Computed values

orthorhombic AuSn2Sb2 in Aea2, -1% biaxial strain in the (001) plane / r2SCAN (remark: doubtful: it relaxed to a cell whose proportions differ from the given one's by over 8%) / average volume per atom: 27.4 Å³ per atom
HfTi3O8 in Cm / PBEsol / average volume per atom: 12.5 Å³ per atom
hexagonal NaBe3MnF9 in P-6c2 / PBE+U / average volume per atom: 12.9 Å³ per atom
MnFePd in Cm / PET-OMat-S (machine-learned potential) (remark: doubtful) / average volume per atom: 13.8 Å³ per atom
orthorhombic TaWCr2P4 in Amm2, at 9 GPa / rSCAN / average volume per atom: 13.1 Å³ per atom
L12 Pt3Cd / PET-MAD-S 1.6 (machine-learned potential) / average volume per atom: 16.1 Å³ per atom
orthorhombic ordered W0.5Mo0.5O3 in Amm2, -2% biaxial strain in the (001) plane / r2SCAN / average volume per atom: 13.8 Å³ per atom
rock-salt tin monosulfide in Fm-3m / PBE / average volume per atom: 24.9 Å³ per atom [measured: volume = 24.39 Å³/atom (diffraction)]
SnCSi6 in R3m, +1% biaxial strain in the (0001) plane / GFN1-xTB (tight binding) / average volume per atom: 20.0 Å³ per atom
Pt4GeSi3 in Cmc21 / PBE / average volume per atom: 15.9 Å³ per atom
trigonal Ta2Nb3MoC6 in P3m1, -3% biaxial strain in the (11-20) plane / PET-OMat-S (machine-learned potential) / average volume per atom: 10.8 Å³ per atom
monoclinic CaZnCl4 in P2/m / SevenNet-0+D3(BJ) (machine-learned potential) / average volume per atom: 24.2 Å³ per atom
MnS2 in Pnnm / PBE / average volume per atom: 14.4 Å³ per atom [measured: MnS2 (Pa-3): volume = 18.76 Å³/atom (diffraction)]
monoclinic sodium nickel oxide (NaNiO2) in P2_1/c, +1% biaxial strain in the (001) plane / PET-OMat-S (machine-learned potential) / average volume per atom: 10.4 Å³ per atom [measured: unstrained NaNiO2 (C2/m): volume = 9.98 Å³/atom (diffraction)]
cubic IrSn2 in Fm-3m, at 4 GPa / SCAN / average volume per atom: 20.3 Å³ per atom [measured: IrSn2 (Fm-3m) at ambient pressure: volume = 21.22 Å³/atom (diffraction)]
tetragonal aluminum phosphate (AlPO4) in I-4, -2.25% biaxial strain in the (001) plane / LDA / average volume per atom: 13.9 Å³ per atom [measured: unstrained AlPO4 (I-4): volume = 12.94 Å³/atom (diffraction)]